Task: estimate the HSE06+D3 result for CH3Cl (Cmc21) (external pressure of 4.5 GPa).
Answer: lattice constant a 5.793 Å, lattice constant b 4.642 Å, lattice constant c 6.968 Å, density 1.790 g/cm³, mean distance to the nearest neighbour 1.219 Å and shortest distance from C to its first shell of neighbours 1.082 Å

Q: What does r2SCAN give for Ti2SrBaO6 (P4/mmm)?
A: The lattice constant a is 3.956 Å, the lattice constant c is 7.909 Å, the density is 5.589 g/cm³, the mean distance to the nearest neighbour is 2.130 Å, the shortest distance from Ba to its first shell of neighbours is 2.797 Å and the longest distance from Ba to its first shell of neighbours is 2.841 Å.

Q: What does HSE06 give for BaSrAg2Au2Sn2Se8 (P2) (+1% biaxial strain in the (001) plane)?
A: The lattice constant a is 7.084 Å, the lattice constant b is 8.337 Å, the lattice constant c is 7.900 Å, the density is 6.078 g/cm³, the mean distance to the nearest neighbour is 2.604 Å and the shortest distance from Se to its first shell of neighbours is 2.450 Å.

Q: What does r2SCAN+rVV10 give for MnGeO2 (Cmc21) (+1% (010) biaxial strain)?
A: The lattice constant a is 3.066 Å, the lattice constant b is 14.69 Å, the lattice constant c is 4.755 Å, the density is 4.949 g/cm³, the mean distance to the nearest neighbour is 1.932 Å and the shortest distance from Ge to its first shell of neighbours is 1.902 Å.

Q: What does r2SCAN give for TiHf2NbO8 (Cm) (-1.2% uniaxial strain along [001])?
A: The lattice constant a is 10.90 Å, the lattice constant b is 3.943 Å, the lattice constant c is 7.782 Å, the density is 6.636 g/cm³, the mean distance to the nearest neighbour is 2.000 Å and the shortest distance from Nb to its first shell of neighbours is 1.971 Å.

Q: What does HSE06+D3 give for CdSbO2F (P21/m)?
A: The lattice constant a is 5.394 Å, the lattice constant b is 3.931 Å, the lattice constant c is 7.455 Å, the density is 6.051 g/cm³, the mean distance to the nearest neighbour is 2.058 Å and the β of the conventional cell is 98.05 °.

Q: What does r2SCAN+D3(BJ) give for Ta2PtTe6 (P-1)?
A: The lattice constant a is 3.649 Å, the lattice constant b is 8.067 Å, the lattice constant c is 8.799 Å, the density is 9.003 g/cm³, the mean distance to the nearest neighbour is 2.721 Å and the shortest distance from Te to its first shell of neighbours is 2.667 Å.

In experiments on MgSe (P63mc), a = 4.145, c = 6.723 Å (hexagonal). In experiments on MgSe (rock salt, Fm-3m), the density is 4.2 g/cm³.
Task: estimate the HSE06 result for B4 MgSe.
Answer: lattice constant a 4.223 Å, lattice constant c 6.806 Å, density 3.263 g/cm³, mean distance to the nearest neighbour 2.573 Å, shortest distance from Se to its first shell of neighbours 2.573 Å and longest distance from Se to its first shell of neighbours 2.580 Å

Q: What does r2SCAN give for Ru4Nb4CN3 (I4mm)?
A: The lattice constant a is 4.295 Å, the lattice constant c is 15.66 Å, the density is 9.541 g/cm³ and the mean distance to the nearest neighbour is 2.092 Å.

Q: What does r2SCAN give for NiGe (C2/m) (+0.5% (001) biaxial strain)?
A: The lattice constant a is 11.74 Å, the lattice constant b is 3.802 Å, the lattice constant c is 4.878 Å, the density is 8.175 g/cm³, the mean distance to the nearest neighbour is 2.409 Å and the shortest distance from Ge to its first shell of neighbours is 2.381 Å.

Task: estimate the r2SCAN result for InLa5Se4 (I4/m).
Answer: lattice constant a 9.835 Å, lattice constant c 6.195 Å, density 6.236 g/cm³ and mean distance to the nearest neighbour 3.076 Å

Q: What does r2SCAN give for CrGa2TeO8 (Cmmm) (-2.4% (001) biaxial strain)?
A: The lattice constant a is 6.133 Å, the lattice constant b is 6.368 Å, the lattice constant c is 6.084 Å, the density is 6.248 g/cm³, the mean distance to the nearest neighbour is 1.890 Å and the shortest distance from Ga to its first shell of neighbours is 1.935 Å.

Q: What does r2SCAN give for HgSnPbTe3 (Imm2)?
A: The lattice constant a is 4.511 Å, the lattice constant b is 6.317 Å, the lattice constant c is 13.37 Å, the density is 7.927 g/cm³ and the mean distance to the nearest neighbour is 3.122 Å.

Task: estimate the r2SCAN result for Ca6SnSiO2 (P4/mmm) (-2.4% biaxial strain in the (110) plane).
Answer: lattice constant a 6.703 Å, lattice constant c 4.648 Å, density 3.335 g/cm³, mean distance to the nearest neighbour 2.536 Å, shortest distance from Si to its first shell of neighbours 3.240 Å and longest distance from Si to its first shell of neighbours 3.352 Å

Task: estimate the r2SCAN result for Bi2MnBa3O9 (P-3m1).
Answer: lattice constant a 5.927 Å, lattice constant c 7.290 Å, density 7.703 g/cm³ and mean distance to the nearest neighbour 2.220 Å

In the lab, unstrained Sr2AlNbO6 (Fm-3m) shows a = 7.779 Å (295 K, X-ray powder diffraction).
Task: estimate the HSE06 result for Sr2AlNbO6 (Fm-3m) (+3.6% uniaxial strain along [111]).
Answer: lattice constant a 7.827 Å, density 5.425 g/cm³, mean distance to the nearest neighbour 2.096 Å, shortest distance from Sr to its first shell of neighbours 2.727 Å, longest distance from Sr to its first shell of neighbours 2.829 Å and mean transverse strain -0.738 %

Q: What does PBEsol give for VPd5Te (P4/mmm) (-0.75% uniaxial strain along [001])?
A: The lattice constant a is 3.892 Å, the lattice constant c is 7.566 Å, the density is 10.30 g/cm³, the mean distance to the nearest neighbour is 2.713 Å, the shortest distance from V to its first shell of neighbours is 2.714 Å and the longest distance from V to its first shell of neighbours is 2.752 Å.

Task: estimate the r2SCAN result for NiIrSi (P4/nmm) (external pressure of 6 GPa).
Answer: lattice constant a 3.481 Å, lattice constant c 5.949 Å, density 12.85 g/cm³, mean distance to the nearest neighbour 2.315 Å, shortest distance from Ni to its first shell of neighbours 2.304 Å and longest distance from Ni to its first shell of neighbours 2.731 Å

Q: What does r2SCAN give for RuSrTeO6 (P312)?
A: The lattice constant a is 5.244 Å, the lattice constant c is 5.361 Å, the density is 5.363 g/cm³ and the mean distance to the nearest neighbour is 2.016 Å.

Q: What does r2SCAN give for Al4Pd5Sc (P4/mmm)?
A: The lattice constant a is 3.076 Å, the lattice constant c is 15.75 Å, the density is 7.632 g/cm³ and the mean distance to the nearest neighbour is 2.650 Å.

Experiment gives C2H7N3O2 (P-1) a = 4.345, b = 6.295, c = 8.543 Å (single crystal, 293 K, single-crystal X-ray diffraction, on the paper's own axes).
Q: What does HSE06+D3 give for C2H7N3O2 (P-1)?
A: The lattice constant a is 4.264 Å, the lattice constant b is 6.257 Å, the lattice constant c is 8.488 Å, the density is 1.607 g/cm³ and the mean distance to the nearest neighbour is 1.125 Å.

As measured, SO2 (phase not stated) at ambient pressure has a density of 1.928 g/cm³ (82 K).
Q: What does HSE06+D3 give for SO2 (P21) (external pressure of 1.5 GPa)?
A: The lattice constant a is 3.880 Å, the lattice constant b is 4.261 Å, the lattice constant c is 6.205 Å, the density is 2.123 g/cm³, the mean distance to the nearest neighbour is 1.423 Å and the shortest distance from O to its first shell of neighbours is 1.423 Å.

Experimentally, SnCu2BaS4 (trigonal, P31) at ambient pressure has a density of 4.616 g/cm³ (X-ray density from lattice parameters).
Q: What does HSE06 give for SnCu2BaS4 (I222) (external pressure of 4 GPa)?
A: The lattice constant a is 6.314 Å, the lattice constant b is 7.078 Å, the lattice constant c is 7.877 Å, the density is 4.824 g/cm³, the mean distance to the nearest neighbour is 2.342 Å and the shortest distance from Ba to its first shell of neighbours is 3.147 Å.

Q: What does rVV10 give for C6H8Al2O4 (P-1) (+2% strain applied along the [001] axis)?
A: The lattice constant a is 4.962 Å, the lattice constant b is 5.070 Å, the lattice constant c is 8.409 Å, the density is 1.666 g/cm³, the mean distance to the nearest neighbour is 1.157 Å and the shortest distance from H to its first shell of neighbours is 0.980 Å.

Task: estimate the r2SCAN result for Pd7V (I4/mmm) (+3% (110) biaxial strain).
Answer: lattice constant a 3.928 Å, lattice constant c 15.81 Å, density 10.85 g/cm³, mean distance to the nearest neighbour 2.705 Å, shortest distance from V to its first shell of neighbours 2.705 Å and longest distance from V to its first shell of neighbours 2.848 Å

Task: estimate the HSE06 result for TaCs2OBr5 (I4mm) (external pressure of 4.5 GPa).
Answer: lattice constant a 7.041 Å, lattice constant c 10.35 Å, density 5.583 g/cm³, mean distance to the nearest neighbour 2.602 Å, shortest distance from Ta to its first shell of neighbours 1.738 Å and longest distance from Ta to its first shell of neighbours 1.738 Å

Q: What does r2SCAN+D3(BJ) give for Mo2WS2Te4 (P3m1)?
A: The lattice constant a is 3.392 Å, the lattice constant c is 21.02 Å, the density is 7.531 g/cm³ and the mean distance to the nearest neighbour is 2.618 Å.

Q: What does rVV10 give for HfZrVS6 (R3)?
A: The lattice constant a is 6.189 Å, the lattice constant c is 17.28 Å, the density is 4.460 g/cm³ and the mean distance to the nearest neighbour is 2.465 Å.

Task: estimate the r2SCAN result for Al8N2P4SbAs (Amm2).
Answer: lattice constant a 7.644 Å, lattice constant b 7.468 Å, lattice constant c 10.37 Å, density 3.166 g/cm³, mean distance to the nearest neighbour 2.165 Å and shortest distance from P to its first shell of neighbours 2.337 Å

Task: estimate the PBEsol result for Ni4Co3Hf2 (C2/m).
Answer: lattice constant a 4.585 Å, lattice constant b 8.022 Å, lattice constant c 6.207 Å, density 11.63 g/cm³, mean distance to the nearest neighbour 2.419 Å and β of the conventional cell 105.9 °

Task: estimate the r2SCAN result for AlIn4AsSb4 (R3m).
Answer: lattice constant a 4.524 Å, lattice constant c 55.27 Å, density 5.330 g/cm³, mean distance to the nearest neighbour 2.719 Å, shortest distance from As to its first shell of neighbours 2.459 Å and longest distance from As to its first shell of neighbours 2.729 Å

Measurements on C22H18O2 (P-1) find a = 8.128, b = 9.465, c = 10.758 Å (single crystal, 100 K, single-crystal X-ray diffraction, on the paper's own axes).
Q: What does rVV10 give for C22H18O2 (P-1)?
A: The lattice constant a is 8.080 Å, the lattice constant b is 9.385 Å, the lattice constant c is 10.54 Å, the density is 1.381 g/cm³, the mean distance to the nearest neighbour is 1.148 Å and the shortest distance from C to its first shell of neighbours is 1.087 Å.